Computed values

Within r2SCAN, PtTl4 (Im-3m, cubic) (at 4 GPa) is found to have a cell parameter a of 6.462 Å, a density of 12.46 g/cm^3, a nearest-neighbor distance averaged over all atoms of 2.798 Å, a smallest first-neighbour distance of thallium of 2.798 Å, a largest Tl–ligand distance in the first coordination shell of 2.798 Å and a volumetric strain of -7.635 %.
Within PBE, TiMoAl4 (F222, orthorhombic) is found to have a cell parameter a of 5.029 Å, a unit-cell edge length b of 8.366 Å, a cell parameter along the c axis of 9.131 Å, a density of 4.352 g/cm^3 and a nearest-neighbor distance averaged over all atoms of 2.693 Å.
Within LDA, ScIn3O6 (R3, rhombohedral) (+2% [11-20] uniaxial strain) is found to have a cell parameter a of 5.414 Å, a cell parameter along the c axis of 14.26 Å, a density of 6.590 g/cm^3, a nearest-neighbor distance averaged over all atoms of 2.088 Å, a smallest first-neighbour distance of oxygen of 2.049 Å and a largest O–ligand distance in the first coordination shell of 2.272 Å.
Mn2Au (I4/mmm, tetragonal) was studied in PBE (remark: not the ground state), where its cell parameter a equals 2.867 Å, its cell parameter along the c axis equals 11.20 Å, its density equals 11.07 g/cm^3 and its nearest-neighbor distance averaged over all atoms equals 2.713 Å. In experiments on it, a = 3.34, c = 8.58 Å (MoSi2 type).
epsilon-InSe (P-6m2) was studied in PBE+D3(BJ), where its cell parameter a equals 4.025 Å, its cell parameter along the c axis equals 16.55 Å, its density equals 5.542 g/cm^3, its nearest-neighbor distance averaged over all atoms equals 2.655 Å, its smallest first-neighbour distance of selenium equals 2.655 Å and its largest Se–ligand distance in the first coordination shell equals 2.656 Å. Measurements on InSe (P-6m2) find a = 4.005, c = 16.64 Å (X-ray diffraction). Measurements on InSe (phase not stated) find a density of 5.55 g/cm³.
Ba2SrTi3O9 (P3m1) (+2% uniaxial strain along [1-100]) was studied in PBE, where its cell parameter a equals 5.764 Å, its cell parameter along the c axis equals 7.013 Å, its density equals 5.439 g/cm^3, its nearest-neighbor distance averaged over all atoms equals 2.052 Å, its smallest first-neighbour distance of titanium equals 1.828 Å and its largest Ti–ligand distance in the first coordination shell equals 1.934 Å.
LaVO2S (P4/mmm, tetragonal) (at 4 GPa) was studied in PBEsol, where its cell parameter a equals 3.883 Å, its cell parameter along the c axis equals 4.533 Å, its density equals 6.169 g/cm^3, its nearest-neighbor distance averaged over all atoms equals 2.167 Å, its smallest first-neighbour distance of vanadium equals 1.941 Å and its largest V–ligand distance in the first coordination shell equals 1.941 Å.
GaAl3N4 (P3m1) was studied in PBE, where its cell parameter a equals 3.150 Å, its cell parameter along the c axis equals 10.16 Å, its density equals 3.931 g/cm^3 and its nearest-neighbor distance averaged over all atoms equals 1.914 Å.
TaTi3Si4 (Pmmm, orthorhombic) (-1.5% [100] uniaxial strain) was studied in PBEsol, where its cell parameter a equals 3.501 Å, its unit-cell edge length b equals 4.323 Å, its cell parameter along the c axis equals 7.618 Å, its density equals 6.292 g/cm^3, its nearest-neighbor distance averaged over all atoms equals 2.579 Å and its smallest first-neighbour distance of silicon equals 2.559 Å.
Within PBE, CoNi2WO6 (R3, rhombohedral) (at 8 GPa) is found to have a cell parameter a of 4.981 Å, a cell parameter along the c axis of 13.95 Å, a density of 7.579 g/cm^3, a nearest-neighbor distance averaged over all atoms of 1.939 Å, a smallest first-neighbour distance of tungsten of 1.894 Å and a largest W–ligand distance in the first coordination shell of 2.002 Å.
Ni2GeSi (P21/m) (-2% biaxial strain in the (001) plane) was studied in PBEsol, where its cell parameter a equals 5.134 Å, its unit-cell edge length b equals 3.305 Å, its cell parameter along the c axis equals 11.53 Å, its density equals 7.404 g/cm^3, its nearest-neighbor distance averaged over all atoms equals 2.280 Å and its smallest first-neighbour distance of nickel equals 2.253 Å.
Within PBEsol, PtCuAl2 (P21, monoclinic) is found to have a cell parameter a of 4.729 Å, a unit-cell edge length b of 4.872 Å, a cell parameter along the c axis of 4.823 Å, a density of 9.345 g/cm^3, a nearest-neighbor distance averaged over all atoms of 2.527 Å and a conventional-cell β of 91.11 °.
AgIn2Sn2 (I4/mmm) (+1% uniaxial strain along [110]) was studied in PBEsol, where its cell parameter a equals 3.254 Å, its cell parameter along the c axis equals 22.70 Å, its density equals 7.944 g/cm^3, its nearest-neighbor distance averaged over all atoms equals 3.113 Å, its smallest first-neighbour distance of indium equals 3.254 Å and its largest In–ligand distance in the first coordination shell equals 3.396 Å.
ordered Mg0.5Zn0.5SnO3 (R3, rhombohedral) ((0001) plane strained biaxially by +2%) was studied in PBEsol, where its cell parameter a equals 5.397 Å, its cell parameter along the c axis equals 13.87 Å, its density equals 6.024 g/cm^3, its nearest-neighbor distance averaged over all atoms equals 2.055 Å, its smallest first-neighbour distance of zinc equals 2.050 Å and its largest Zn–ligand distance in the first coordination shell equals 2.050 Å.
CuCrS2 (R3m) (+3% biaxial strain in the (0001) plane) was studied in r2SCAN, where its cell parameter a equals 3.617 Å, its cell parameter along the c axis equals 18.02 Å, its density equals 4.384 g/cm^3, its nearest-neighbor distance averaged over all atoms equals 2.296 Å, its smallest first-neighbour distance of sulfur equals 2.191 Å and its largest S–ligand distance in the first coordination shell equals 2.539 Å. Measurements on unstrained CuCrS2 (R3m) find a = 3.492, c = 18.87 Å.
Within PBE, CuO (P42/mmc, tetragonal) (+1.5% [001] uniaxial strain) is found to have a cell parameter a of 2.934 Å, a cell parameter along the c axis of 5.238 Å, a density of 5.861 g/cm^3, a nearest-neighbor distance averaged over all atoms of 1.966 Å, a smallest first-neighbour distance of copper of 1.966 Å and a largest Cu–ligand distance in the first coordination shell of 1.966 Å. As measured, unstrained CuO (tenorite, C2/c) has a density of 6.509 g/cm³ (X-ray).
zinc-blende ZnS (F-43m, cubic) ((111) plane strained biaxially by -0.5%) was studied in PBEsol, where its cell parameter a equals 5.343 Å, its density equals 4.243 g/cm^3, its nearest-neighbor distance averaged over all atoms equals 2.313 Å, its smallest first-neighbour distance of zinc equals 2.313 Å, its largest Zn–ligand distance in the first coordination shell equals 2.317 Å and its strain perpendicular to the (111) plane equals 0.387 %. Experimentally, unstrained ZnS (sphalerite, F-43m) has a density of 4.09 g/cm³. Experimentally, unstrained ZnS (zincblende, F-43m) has a = 5.409 Å (pure end member of linear composition fit).
Within PBE+U, Sr2VTeO6 (R-3m, rhombohedral) is found to have a cell parameter a of 5.809 Å and a cell parameter along the c axis of 28.88 Å.
Within r2SCAN, Co3Ni2Si10 (Immm, orthorhombic) ((001) plane strained biaxially by +2%) is found to have a cell parameter a of 3.839 Å, a unit-cell edge length b of 5.434 Å, a cell parameter along the c axis of 18.57 Å, a density of 4.929 g/cm^3, a nearest-neighbor distance averaged over all atoms of 2.294 Å and a smallest first-neighbour distance of nickel of 2.328 Å.
Within PBE+D3(BJ), AlB2N3 (Amm2, orthorhombic) is found to have a cell parameter a of 6.701 Å, a unit-cell edge length b of 2.698 Å, a cell parameter along the c axis of 14.44 Å, a density of 2.305 g/cm^3, a nearest-neighbor distance averaged over all atoms of 1.546 Å and a smallest first-neighbour distance of nitrogen of 1.360 Å.
TiMo2ReTe8 (P-6m2) (at 3 GPa) was studied in rev-vdW-DF2, where its cell parameter a equals 3.558 Å, its cell parameter along the c axis equals 26.66 Å, its density equals 8.221 g/cm^3, its nearest-neighbor distance averaged over all atoms equals 2.724 Å, its smallest first-neighbour distance of molybdenum equals 2.727 Å and its largest Mo–ligand distance in the first coordination shell equals 2.737 Å.
Within PBEsol, ilmenite NaBiO3 is found to have a cell parameter a of 5.613 Å, a cell parameter along the c axis of 15.99 Å, a density of 6.396 g/cm^3, a nearest-neighbor distance averaged over all atoms of 2.159 Å, a smallest first-neighbour distance of bismuth of 2.110 Å and a largest Bi–ligand distance in the first coordination shell of 2.160 Å. Measurements on NaBiO3 (R-3) find a = 5.567, c = 15.989 Å (neutron powder diffraction) and a density of 6.5 g/cm³ (given as relative density).
TiNbTa2Si8 (C222, orthorhombic) was studied in PBE, where its cell parameter a equals 4.807 Å, its unit-cell edge length b equals 8.397 Å, its cell parameter along the c axis equals 17.35 Å, its density equals 6.898 g/cm^3, its nearest-neighbor distance averaged over all atoms equals 2.551 Å and its smallest first-neighbour distance of titanium equals 2.575 Å.
Within r2SCAN, Ba2ScNbO6 (P4/mmm, tetragonal) is found to have a cell parameter a of 4.116 Å, a cell parameter along the c axis of 8.305 Å, a density of 6.002 g/cm^3 and a nearest-neighbor distance averaged over all atoms of 2.173 Å.